DFT-LDA run on ScAlCO (R-3m) finished: volume = 11.2 Å³ per atom; vs expt.: volume = 11.55 Å³/atom (293 K, diffraction)
DFT-LDA run on niobium monoarsenide (I41md), in the NbP lattice finished: bulk modulus = 281 GPa; vs expt.: NbAs (tetragonal, I41md): bulk modulus = 179.6 GPa (powder, 300 K, high-pressure XRD)
DFT-LDA run on BST 50/50 (P4/mmm), +3.6% (110) biaxial strain finished: electron effective mass = 0.58 electron masses
DFT (r2SCAN) run on K2FeNiF6 (Pbam) finished: largest spin moment on one atom = 3.650 μB
PET-MAD-S 1.6 (machine-learned potential) run on GaB4N3As2 (R3m) finished: elastic constant C44 = 82.51 GPa
SevenNet-0 (machine-learned potential) run on Hf3VC4 (Pm-3m) finished: shear modulus (Hill average) = 146.8 GPa, Young's modulus (Hill average) = 370.9 GPa, elastic constant C11 = 552.0 GPa, elastic constant C12 = 115.2 GPa, elastic constant C44 = 112.0 GPa, Poisson's ratio (Hill average) = 0.263
DFT (PBE) run on Te2SO9 (Cmmm), at 8 gigapascals finished: longest distance from Te to its first shell of neighbours = 1.941 Å, change in volume = -6.634 %
PBE+D3(BJ) run on Hf2SSe3 (P3m1), -2% (0001) biaxial strain (remark: without LO-TO splitting) finished: highest zone-center phonon = 315 cm⁻¹